Simulation summary

Compound  Space group  Case  Functional  Remark  Result  experiment
LaLuO3 (11-20)  #156  film 7.5 angstroms in thickness  LAK  -  ionisation energy 4.46 eV  -
CsMoFeP2  I-4m2  (100) surface, 7.9 Å film  PET-OMat-S (machine-learned potential)  -  specific surface energy 0.92 J/m2  -
cubic SrF2 (111)  -  film 10.0 angstroms in thickness  HSEsol  -  computed smallest direct gap 8.374 eV  -
LaCu2Si2  #139  Ga_Si, sublattice concentration 1/10  PET-OMat-S (machine-learned potential)  -  substitution energy E_sub 0.35 eV  -
Sn2Si3CGe4  Cm  -  PBEsol  -  mean nearest-neighbor distance dNN(Si) 2.136 Å; mean nearest-neighbor distance dNN(Sn) 2.409 Å  -
W3MoS4Se4  #187  As_Se (next to 3 Mo), sublattice concentration 1/12  PBE+D3(BJ)  -  lattice constant a 3.211 Å; unit-cell parameter c 24.76 Å; ⟨d⟩ from the doped site to its 3 NNs 2.535 Å; ΔV/V (per-atom volumes) -0.532 %  -
PdTiMoS6  #8  2D slab, 2 monolayers  PBE  -  average DOS within approximately ±0.2 eV of the Fermi level 0.225 states/eV per atom  -
Mg4GeSiO8  #156  neutral V_O (site 2 of 4), 28-atom supercell, referenced to the pure elements  PBEsol  -  energy of formation 6.02 eV  -
ordered AlP0.5As0.5 (11-20)  #156  film 11.9 angstroms in thickness  r2SCAN  -  ionisation energy 5.77 eV  -
cuprite Cu2O (111)  -  film 12.4 angstroms in thickness  HSE03  -  computed smallest direct gap 1.523 eV  bulk Cu2O (Pn-3m): band gap = 2.0 eV (0 K)
GaAl5As3P3  Pmm2  -  PET-OMat-S (machine-learned potential)  -  speed of sound (longitudinal, polycrystalline) 6.303 km s⁻¹; transverse sound velocity vt of the polycrystalline aggregate 3.619 km s⁻¹; θD from elastic constants 426.0 K  -
ilmenite-type NaNbO3 (10-11)  -  film 17.9 angstroms in thickness  WC  -  computed smallest direct gap 3.879 eV  bulk NaNbO3 (Pbcm): smallest direct gap = 4.45 eV (295 K, spectroscopic ellipsometry)
Ga2TeSe  P3m1  sheet, 3 layers  HSE06@PBE  -  computed smallest direct gap 1.233 eV  GaTe0.5Se0.5 (alloy, monoclinic, C2/m): band gap = 1.8 eV (nanostructure, photoluminescence)
Hf3ZrSe5S3  -  2D slab  PBE  -  ionisation energy 5.76 eV  -
BaSrHfTiO6  #216  -  PBE  -  mass density 6.729 g/cm³; mean distance to the closest neighbouring atom 2.176 Å; lattice constant a 8.145 Å; average nearest-neighbor distance around Ti (CN = 6) 1.988 Å; average nearest-neighbor distance around Hf (CN = 6) 2.084 Å  -
BeTiCTe (11-20)  #160  film 10.0 angstroms in thickness  PBE  doubtful: the cells may differ in a second way, such as a distortion that only some of them made, so their differences needn't come from the stated change  ionisation energy 4.45 eV  -
InGaAl2N4 (010)  #8  film 8.1 angstroms in thickness  PBE0@PBE  -  computed smallest direct gap 3.221 eV  -
Sn2PbMg3Se6  C2/m  -  PET-OMat-S (machine-learned potential)  -  B0 55 GPa  -
Zr3ScN4  #221  -  PBE  -  lattice constant a 4.575 Å  -
YSc2N3  #63  Ge_N (next to 5 Sc and 1 Y), sublattice concentration 1/12  LDA  doubtful: it includes the strain energy of another functional's geometry  substitution energy E_sub 6.19 eV  -
MoSeS  #164  neutral Mo_S, (0001) biaxial strain ε = +3.6% (indexed on the ordered crystal's axes), 24 atoms per cell  RPBE  -  total spin magnetic moment of the cell 2 μB; largest on-site spin moment 1.258 μB  -
calcite-type VBO3  -  -  SCAN  -  largest on-site spin moment 1.885 μB  -
ScInAl2N4  #10  neutral In_Al (site 1 of 2), periodic cell with 32 atoms  PBEsol  -  average displacement of first-nearest-neighbor atoms away from the defect site 0.118 Å; largest host-atom relaxation distance 0.122 Å  -
ordered Mg0.6Zn0.4O (001)  #71  film 7.5 angstroms in thickness  r2SCAN  doubtful: it includes the strain energy of another functional's geometry  specific surface energy 2.39 J/m2  -